Calculated properties

crystal	space group	functional	result	observed
SrAgCoF6	P42nm	r2SCAN+U	pressure coefficient of the band gap dE_g/dP -59.3 meV/GPa; computed ∂Eg/∂(ln V) 3.95 eV; computed volume deformation potential of the minimum direct band gap 3.85 eV; fractional change in magnetic moment per fractional change in volume 0.07; bulk modulus −V(∂P/∂V) 66.7 GPa	-
AgInF₄	P2₁/c	DFT-r2SCAN	pressure coefficient of the band gap dE_g/dP -51.3 meV/GPa; computed ∂Eg/∂(ln V) 2.31 eV; computed volume deformation potential of the minimum direct band gap 2.31 eV; bulk modulus −V(∂P/∂V) 45.0 GPa	-
ScInO₃	R3̄	DFT-r2SCAN	pressure coefficient of the band gap dE_g/dP 35.6 meV/GPa; computed ∂Eg/∂(ln V) -6.44 eV; computed volume deformation potential of the minimum direct band gap -6.82 eV; bulk modulus −V(∂P/∂V) 181 GPa	-
norsethite BaMg(CO₃)₂	R3̄c	DFT-r2SCAN	pressure coefficient of the band gap dE_g/dP -24.5 meV/GPa; computed ∂Eg/∂(ln V) 1.68 eV; computed volume deformation potential of the minimum direct band gap 1.68 eV; bulk modulus −V(∂P/∂V) 68.5 GPa	bulk modulus 66.2 GPa (single crystal, single-crystal X-ray diffraction in a diamond-anvil cell)
Sr₂ZnSb₂	Ibam	r2SCAN+rVV10	pressure coefficient of the band gap dE_g/dP -38.0 meV/GPa; computed ∂Eg/∂(ln V) 1.57 eV; computed volume deformation potential of the minimum direct band gap 1.28 eV; bulk modulus −V(∂P/∂V) 41.4 GPa	-
rhombohedral perovskite HgTiO₃	R3̄c	DFT-r2SCAN	pressure coefficient of the band gap dE_g/dP 12.8 meV/GPa; computed ∂Eg/∂(ln V) -2.61 eV; computed volume deformation potential of the minimum direct band gap -2.61 eV; bulk modulus −V(∂P/∂V) 204 GPa	-
Sn(AsO₄)F	Pnma	DFT-r2SCAN	pressure coefficient of the band gap dE_g/dP 47.7 meV/GPa; computed ∂Eg/∂(ln V) -1.85 eV; computed volume deformation potential of the minimum direct band gap -1.85 eV; bulk modulus −V(∂P/∂V) 38.8 GPa	-
C₁₃H₁₄Cl₂CoN₂	Imm2	r2SCAN+rVV10	pressure coefficient of the band gap dE_g/dP -96.8 meV/GPa; computed ∂Eg/∂(ln V) 1.46 eV; computed volume deformation potential of the minimum direct band gap 0.88 eV; fractional change in magnetic moment per fractional change in volume 0.03; bulk modulus −V(∂P/∂V) 15.1 GPa	-
C₂H₈MnN₁₀	P2₁	r2SCAN+rVV10	pressure coefficient of the band gap dE_g/dP -93.0 meV/GPa; computed ∂Eg/∂(ln V) 2.08 eV; computed volume deformation potential of the minimum direct band gap 1.97 eV; fractional change in magnetic moment per fractional change in volume -0.01; bulk modulus −V(∂P/∂V) 22.4 GPa	-
PbCrO₄	Pnma	DFT-r2SCAN	pressure coefficient of the band gap dE_g/dP -17.9 meV/GPa; computed ∂Eg/∂(ln V) 0.41 eV; computed volume deformation potential of the minimum direct band gap 0.44 eV; bulk modulus −V(∂P/∂V) 23.0 GPa	PbCrO4 (P21/c): pressure slope of the gap -46 meV/GPa (by optical absorption, on a natural single crystal), bulk modulus 57 GPa (powder, 295 K, X-ray diffraction in a diamond cell)
Ca₂Mg₂As₂O	I4/mmm	DFT-r2SCAN	pressure coefficient of the band gap dE_g/dP -21.8 meV/GPa; computed ∂Eg/∂(ln V) 1.55 eV; computed volume deformation potential of the minimum direct band gap 1.10 eV; bulk modulus −V(∂P/∂V) 70.9 GPa	-
KTlCl₄	I4₁/a	r2SCAN+rVV10	pressure coefficient of the band gap dE_g/dP -6.8 meV/GPa; computed ∂Eg/∂(ln V) 0.12 eV; computed volume deformation potential of the minimum direct band gap 0.12 eV; bulk modulus −V(∂P/∂V) 17.8 GPa	-